DFT-r2SCAN predicts that NaAgMnI4 (I-4) has a total magnetic moment per atom of 0.00 μB per atom. DFT-r2SCAN gives FeNiSr2O6 (Fm-3m) a total magnetic moment per atom of 0.44 μB per atom. As measured, SrFe0.5Ni0.5O3 (alloy, Pm-3m) has a saturation moment per atom of 0.36 μB (5 K, SQUID magnetometry). r²SCAN+rVV10 gives KAuBr3 (C2/m) a total magnetic moment per atom of 0.00 μB per atom. r²SCAN+U gives VSnCa2O6 (P21/c) a total magnetic moment per atom of 0.10 μB per atom. DFT-PBE gives BeF2 (I-42d) a total magnetic moment per atom of 0.00 μB per atom. DFT-r2SCAN gives In2MgSe2S2 (R-3m) a total magnetic moment per atom of 0.00 μB per atom. r²SCAN+U predicts that CrMnF6 (C2/c) (remark: the magnetic order is undecided) has a total magnetic moment per atom of 0.00 μB per atom. DFT-PBE gives FeNaO3 (Pnma) a total magnetic moment per atom of 0.00 μB per atom.